Simulation summary

Crystal & Space group & System & Theory & Result & lab value \\
\hline
CaPbF4 & R-3m & neutral Pb vacancy, under -1% of biaxial strain in the (0001) plane ({111} on the underlying cubic axes), 24-atom cell, from the pure elements & DFT-PBEsol & formation energy 4.99 eV & - \\
BeCo2Ti & Fm-3m & - & DFT-PBE & mean Fermi velocity ⟨v_F⟩ 3.184 10⁵ m/s & - \\
Na6MnCl8 & Fm-3m & neutral Na vacancy, 30-atom cell & DFT-PBE & net spin magnetisation per cell 9 μB; highest spin magnetic moment among all atomic sites 4.063 μB & - \\
iron(111) slab & Fm-3m & 7.9 Å film & DFT-PBEsol & work function Φ 5.36 eV & Fe (Im-3m): work function = 4.81 eV ((111) face) \\